DFT results

[PBEsol] cesium silver sulfide CsAgS (P63/mmc), at the lattice parameters of RbAgS: calculated E_gap = 0.73 eV
[vdW-DF] magnesium scandium selenide MgSc2Se (R-3m): calculated E_gap = 0.00 eV
[HSE06+D3(BJ)] ScInSb2Se6 (Pm): calculated E_gap = 0.30 eV
[DD-r2SCANH] AlB2N3 (Cm), pressure: 4 GPa: calculated E_gap = 4.75 eV
[PBEsol] KH2PO3S (Cm): calculated E_gap = 4.62 eV
[HSE06] ZrMo2SiC4 (P3m1), (10-10) biaxial strain, ε = +0.5%: calculated E_gap = 0.00 eV
[HSE06+D3(BJ)] WMo2S5Se (P3m1): calculated E_gap = 0.97 eV
[HSE06] cesium lanthanum indium iodide CsLaIn2I6 (R3), +1.6% biaxial strain in (0001), no Poisson relaxation: calculated E_gap = 3.19 eV
[rVV10] niobium tungsten titanium silicide Nb2WTiSi4 (Pmm2): calculated E_gap = 0.00 eV
[HSE06] niobium tungsten titanium carbide NbW2TiC4 (Cmm2): calculated E_gap = 0.00 eV
[PBEsol] NbV2Si (Ama2): calculated E_gap = 0.00 eV
[HSE06] Ba-Sr-Cd compound BaSr2Cd (I4/mmm): calculated E_gap = 0.00 eV
[rSCAN] tungsten chloride WCl3 (R-3c) (remark: doubtful: a missing or small moment may come from starting with too little spin, or none): calculated E_gap = 0.00 eV
[HSE06] tantalum nickel phosphide TaNiP (P-6m2): calculated E_gap = 0.00 eV
[HISS] Mn-Co-Ga compound MnCo3Ga4 (P4/mmm): calculated E_gap = 0.00 eV
[WC] zirconium nickel copper silicide ZrNiCuSi2 (I-4m2): calculated E_gap = 0.00 eV
[WC] La-Au-Ga compound LaAuGa2 (R-3m), +3% biaxial strain in (0001), no Poisson relaxation: calculated E_gap = 0.00 eV
[HSEsol] Al3N2As (P3m1), on the lattice of Ga3N2As: calculated E_gap = 0.00 eV
[AM05] Zr-Ta-Ru compound ZrTaRu2 (Fm-3m): calculated E_gap = 0.00 eV
[PBEsol] strontium vanadium oxide Sr2V2O7 (C2/m): calculated E_gap = 3.30 eV [expt.: Sr2V2O7 (P-1): band gap = 2.97 eV (powder, UV-visible absorption edge)]
[HSE06] Mg2Hf2As3P (Pm): calculated E_gap = 0.00 eV
[DD-r2SCANH] Li2Na2ZrS3Se (P1): calculated E_gap = 4.49 eV
[HSEsol] SnGe8Si3 (Pmm2): calculated E_gap = 0.58 eV
[PBEsol+U] copper cadmium aluminum sulfide CuCdAlS3 (Cm), (001) biaxial strain, ε = +2%: calculated E_gap = 1.23 eV
[HSE06] In7N3As3Sb (Imm2), -2.4% [001] uniaxial strain, lateral dimensions fixed: calculated E_gap = 0.00 eV
[mBEEF] lanthanum zinc germanide La2ZnGe (Fm-3m): calculated E_gap = 0.00 eV
[r²SCAN] Rh-Pt-In compound Rh2PtIn (I4/mmm): calculated E_gap = 0.00 eV
[HSE06] ordered CdS0.875Se0.125 (P3m1): calculated E_gap = 1.75 eV
[r²SCAN] titanium zirconium nitride Ti2Zr2N3 (C2/m), at the lattice parameters of Ti2V2N3: calculated E_gap = 0.00 eV
[r2SCANh] CaCuTeF (P4/nmm), (001) biaxial strain, ε = +0.75%: calculated E_gap = 2.81 eV
[LDA] Ta3NbC2N2 (Pmm2): calculated E_gap = 0.00 eV
[TASK] HgZn3SeTe3 (Pmm2), +2.25% shear strain between [100] and [010]: calculated E_gap = 1.42 eV